[HSEsol] titanium orthosilicate (space group Cmmm): calculated bandgap = 2.60 eV
[r2SCAN] Al2Ba3Si2(010) slab (space group Immm), film thickness 12.8 Å: calculated bandgap = 0.00 eV
[GW (G₀W₀@PBEsol)] GaInO3 (space group R32): calculated bandgap = 3.04 eV [lab value: GaInO3 (β-Ga2O3 type, C2/m): band gap = 3.3 eV (approximate)]
[HSE06@PBE] Ga2LiNaTe4 (space group I-4): calculated bandgap = 2.38 eV
[AM05] rock-salt RbF (space group Fm-3m), (001) surface, 11.5 Å film (remark: doubtful): calculated bandgap = 5.54 eV [lab value: bulk RbF (rock salt, Fm-3m): band gap = 10.3 eV (mostly low-temperature values)]
[PBE] CoFeTaSc(110) slab (space group P4mm), film thickness 4.3 Å: calculated bandgap = 0.00 eV
[PBE] chalcopyrite CuGaSe2 (space group I-42d), (110) surface, 6.0 Å film: calculated bandgap = 0.79 eV [lab value: bulk CuGaSe2 (I-42d): band gap = 1.7 eV (experimental value quoted from Samanta)]
[PBE0@PBE] tetragonal barium molybdate: calculated bandgap = 6.55 eV [lab value: optical gap = 4.3 eV (scheelite, powder, solid-state synthesis at 900 C, crystallite size 154 nm, UV-Vis absorption)]
[revTPSS] LiAg3 (space group Fmmm): calculated bandgap = 0.00 eV
[HSE06] SnMg2SiN4 (space group I-4): calculated bandgap = 3.27 eV
[HSE06@PBE] Bi2SSe2 (space group R-3m), two-dimensional (2D) nanosheet, 2-layer: calculated bandgap = 0.88 eV
[PBEsol+D3(BJ)] Na2HF(110) slab (space group P4/mmm), film thickness 4.7 Å: calculated bandgap = 3.89 eV
[PBE] In2AsSb (space group Pmn21), (100) surface, 6.8 Å film: calculated bandgap = 0.45 eV [lab value: InAs0.50Sb0.50 (alloy, zinc blende, F-43m): band gap = 0.11 eV (film, 5 K, magneto-infrared transmission)]
[HSE03] Cd2SnPb2S5(11-20) slab (space group R3m), film thickness 8.0 Å: calculated bandgap = 1.84 eV
[GLLB-SC] SnMg4GeSi2N8 (space group P1): calculated bandgap = 4.64 eV
[PBE+D3(BJ)] indium(III) telluride (space group R-3m), two-dimensional (2D) nanosheet, 2-layer: calculated bandgap = 0.00 eV [lab value: bulk In2Te3 (F-43m): band gap = 1.2 eV]
[HSE06@PBE] NaGe2N3 (space group Cmc21), (110) surface, 15.1 Å film: calculated bandgap = 3.20 eV
[PBE] Nb3AsP2 (space group Imm2), (010) surface, 5.1 Å film: calculated bandgap = 0.00 eV
[revPBE] chalcopyrite copper gallium sulfide(110) slab (space group I-42d), film thickness 7.6 Å: calculated bandgap = 1.39 eV [lab value: bulk CuGaS2 (chalcopyrite, I-42d): band gap = 2.4 eV (direct)]
[PBE0@PBE] fluorite CdF2 (space group Fm-3m): calculated bandgap = 5.93 eV [lab value: band gap = 8.0 eV (approximate)]
[LDA (VWN)] PbBr2 (space group R-3m), sheet, 1 layer: calculated bandgap = 2.64 eV [lab value: bulk PbBr2 (Pnma): band gap = 4.23 eV (from exciton spectrum)]
[GLLB-SC] Al2GaInPAs3 (space group Amm2): calculated bandgap = 1.21 eV
[HSE06] InBNP (space group R3m), (11-20) surface, 6.8 Å film: calculated bandgap = 1.24 eV
[PBEsol] BaHf3O6 (space group R3m): calculated bandgap = 0.00 eV
[PBEsol] scandium aluminate (space group R32): calculated bandgap = 4.31 eV
[HSE06] ordered ZnS0.8Te0.2(100) slab (space group I-4m2), film thickness 5.9 Å: calculated bandgap = 2.29 eV
[LDA] ZrWC2, (11-20) film, about 9 Å thick (on the ordered crystal's own axes), with Ti for the outermost W: calculated bandgap = 0.00 eV
[PBE] TiZrN2Cl2 (space group Pmm2), two-dimensional (2D) nanosheet, 2-layer: calculated bandgap = 0.54 eV
[PBE0@PBE] wurtzite zinc oxide(10-10) slab (space group P6_3mc), film thickness 14.2 Å: calculated bandgap = 3.14 eV [lab value: bulk ZnO (P63mc): band gap = 3.34 eV]
[PBE] HfZrNbN3 (space group P21/m), (100) surface, 11.2 Å film: calculated bandgap = 0.00 eV
[HSE06] Al2NP (space group R3m), (11-20) surface, 8.7 Å film: calculated bandgap = 1.53 eV
[PBEsol] GeTiO4(100) slab (space group Cmmm), film thickness 12.8 Å: calculated bandgap = 1.59 eV